SnTe₂ (space group P6₃mc) / SCAN+rVV10 (remark: doubtful: it relaxed to a cell whose proportions differ from the given one's by over 8%) / density of states within about 0.2 eV of the Fermi energy: 0.502 states/eV per atom
Rb3TaTe4 (space group I-43m), +1.2% biaxial strain in the (001) plane / r2SCAN meta-GGA / atomic volume: 45 A^3/atom
BaAl₄ (space group I4/mmm), +1.5% biaxial strain in the (001) plane / DFT-LDA / density of states within about 0.2 eV of the Fermi energy: 0.311 states/eV per atom
ordered In₀.₅Ga₁.₅NAs (space group P3m1) / AM05 / atomic volume: 18 A^3/atom
MgCuF6 (space group C2/m) / DFT (PBEsol) / atomic volume: 13 A^3/atom
Ga₆S₂OSe₆ (space group Imm2) / r2SCAN meta-GGA / CBM effective mass: 0.21 mₑ
Pt₃O₄ (space group Pm3̄n), -0.5% uniaxial strain along [001] / DFT (PBEsol) (remark: doubtful) / density of states within about 0.4 eV of the Fermi energy: 0.668 states/eV per atom
BaVS₃ (space group Pm3̄m) / mBEEF (remark: doubtful) / atomic volume: 22 A^3/atom [expt.: BaVS3 (P63/mmc): volume 21.97 Å³/atom (diffraction)]